Within r2SCAN meta-GGA, a random substitutional alloy of FexNb1−xB (x = 0.733) in #63 is found to have a mean atomic volume of 9 Å³/atom. Within r2SCAN+rVV10, a random substitutional alloy of CdxFe1−xSe (x = 0.875) in #186 is found to have a mean atomic volume of 28 Å³/atom. Within r2SCAN+U, cavoite (CaV3O7) is found to have a mean atomic volume of 13 Å³/atom. In the lab, it shows a volume of 13.01 Å³/atom (219 K, diffraction). monoclinic lanthanum orthoniobate was studied in r2SCAN meta-GGA, where its mean atomic volume equals 14 Å³/atom. Experimentally, it has a volume of 13.85 Å³/atom (diffraction).